First-principles data

With HSE06@PBE, we obtain for InAlO3 (P63/mmc) a theoretical Eg^dir of 4.381 eV. Calculations on a sheet of GeSi3H (with F for the outermost H) with PBE yield a theoretical Eg^dir of 0.755 eV. Calculations on GeBi2Te4 (R3m) with PBEsol0 (remark: doubtful: the step to a band edge, which was taken from another method's bands, may not hold here) yield a theoretical Eg^dir of 0.918 eV. In the lab, GeBi2Te4 (R-3m) shows a band gap of 0.2 eV. Calculations on the (111) cuprite cuprous oxide surface (film thickness 4.9 Å) with HSEsol yield a theoretical Eg^dir of 2.078 eV. In the lab, bulk Cu2O (Pn-3m) shows a band gap of 2.0 eV (0 K). With HSE06@PBE, we obtain for the (11-20) InAl2P2As surface (P3m1) (film thickness 8.0 Å) a theoretical Eg^dir of 2.140 eV. With HSE06@PBE, we obtain for the (001) Li4PH surface (I41/a) (film thickness 9.0 Å) a theoretical Eg^dir of 2.367 eV. With HSE06@PBE, we obtain for the (11-20) surface of Ga3AlN4 (P3m1) (4.8 Å film) a theoretical Eg^dir of 2.524 eV. When Ga3AlN4 (alloy, P63mc) is measured, the band gap is 3.95 eV (film, 106 nm, 300 K, spectroscopic ellipsometry). Calculations on the (100) Cd2SeS surface (Pmn21) (film thickness 4.3 Å) with HSE06@PBE yield a theoretical Eg^dir of 2.842 eV. Calculations on the (010) surface of yttrium hafnate (Y2Hf2O7) (C2/m) (film thickness 4.7 Å) with HSE03 yield a theoretical Eg^dir of 4.274 eV. Calculations on a sheet of BiSb3Se3Te3 (Cm) (2 layers) with LDA yield a theoretical Eg^dir of 0.395 eV. With revPBE, we obtain for the (11-20) surface of CuPt-ordered Ga2PAs (R3m) (8.0 Å film) a theoretical Eg^dir of 1.484 eV. Experiment gives GaP0.5As0.5 (alloy, F-43m) a smallest direct gap of 2.04 eV (polycrystal, 1e+17 carriers per cm³, 300 K, electroreflectance). With vdW-DF-cx, we obtain for the (11-20) surface of CsRbClI (R3m) (7.7 Å film) a theoretical Eg^dir of 3.594 eV. Calculations on the (100) surface of ScInN2 (C2/m) (6.9 Å film) with PBEsol yield a theoretical Eg^dir of 1.866 eV. With PBE, we obtain for the (010) Mg2CdZnO4 surface (Cm) (film thickness 8.4 Å) a theoretical Eg^dir of 1.631 eV. Calculations on an atomically thin sheet of InGaSe2 (P3m1) (number of layers: 1) with LDA yield a theoretical Eg^dir of 1.621 eV. With HSEsol, we obtain for the (11-20) Cd3Se2Te surface (P3m1) (film thickness 8.8 Å) a theoretical Eg^dir of 2.116 eV. Calculations on an atomically thin sheet of SnPtS4 (P2/m) (2L) with HSE06@PBE yield a theoretical Eg^dir of 2.190 eV. With HSE06, we obtain for the (11-20) surface of Ga3P2Sb (P3m1) (6.0 Å film) a theoretical Eg^dir of 0.841 eV. As measured, Ga3P2Sb (alloy, F-43m) has a band gap of 1.65 eV (film). Calculations on InGaPAs (R3m) with HSE06@PBE yield a theoretical Eg^dir of 0.762 eV. Calculations on the (010) Ga3AlS6 surface (Cm) (film thickness 7.3 Å) with HSE06 (remark: doubtful: the cells may differ in a second way, such as a distortion that only some of them made, so their differences needn't come from the stated change) yield a theoretical Eg^dir of 2.559 eV. With PBEsol+D3, we obtain for monoclinic InGaO3 a theoretical Eg^dir of 1.539 eV. Experiment gives it a band gap of 3.3 eV (β-Ga2O3 type, approximate). With PBE0@PBE, we obtain for an atomically thin sheet of Ge2TeSe (Pmc21) (number of layers: 1) a theoretical Eg^dir of 1.851 eV. With LDA, we obtain for an atomically thin sheet of Mo2S3Te (P21/m) (2L) a theoretical Eg^dir of 1.301 eV. Calculations on an atomically thin sheet of Ga2SeS (P-3m1) (2L) with vdW-DF-C09 yield a theoretical Eg^dir of 1.837 eV. Calculations on the (11-20) surface of CuPt-ordered GaAlAs2 (R3m) (6.0 Å film) with PBE yield a theoretical Eg^dir of 0.440 eV. Calculations on 6H-lead iodide with HSE06@PBE yield a theoretical Eg^dir of 2.814 eV. In experiments on PbI2 (P-3m1), the band gap is 2.32 eV (298 K, direct). With HSE06, we obtain for the (110) surface of AlN (F-43m) (9.3 Å film) a theoretical Eg^dir of 4.148 eV. Experiment gives AlN (F-43m) a smallest direct gap of 5.93 eV (film, spectroscopic ellipsometry). With PBEsol, we obtain for the (11-20) Zn3S2Se surface (P3m1) (film thickness 5.8 Å) a theoretical Eg^dir of 2.287 eV. With HSE06@PBE, we obtain for the (100) theta-alumina surface (C2/m) (film thickness 11.6 Å) a theoretical Eg^dir of 6.147 eV. In experiments on bulk Al2O3 (corundum, R-3c), the band gap is 9.1 eV (300 K, normal-incidence specular reflectance). With HSEsol, we obtain for an atomically thin sheet of BiSbSeTe2 (R3m) (2L) a theoretical Eg^dir of 0.748 eV. With AM05, we obtain for the (11-20) surface of antimony arsenide (SbAs) (R3m) (film thickness 6.1 Å) a theoretical Eg^dir of 0.495 eV. With PBE+D3, we obtain for Al2AsSb (P3m1) a theoretical Eg^dir of 0.306 eV.